DFT results

Within PET-MAD-S 1.6 (machine-learned potential), hexagonal GaInO₃ in P6₃/mmc is found to have a bulk modulus B0 of 192 GPa.
Within MACE-MPA-0 (machine-learned potential), hexagonal AlInP₂ in P6̄m2 is found to have a bulk modulus B0 of 70 GPa.
Within MACE-MPA-0 (machine-learned potential), monoclinic Al₃As₇Ga₄ in Cm is found to have a bulk modulus B0 of 73 GPa.
Within DFT-PBEsol, C15 Co₂Sc is found to have a bulk modulus B0 of 93 GPa.
open-framework silicon (Si24) in Cmcm was studied in DFT-PBEsol, where its bulk modulus B0 equals 82 GPa. Experiment gives Si (Cmcm) a bulk modulus of 91 GPa (powder, synchrotron X-ray diffraction in a diamond anvil cell).
cubic gold in Fm3̄m was studied in AM05, where its bulk modulus B0 equals 152 GPa. In experiments on it, the bulk modulus is 173.2 GPa (298 K, isothermal).
GeSiO4 in F-43m was studied in PET-OMat-S (machine-learned potential), where its bulk modulus B0 equals 127 GPa.
Within DFT (LDA), wurtzite GaSb in P63mc is found to have a bulk modulus B0 of 56 GPa. In the lab, GaSb (zincblende, F-43m) shows a bulk modulus of 56 GPa.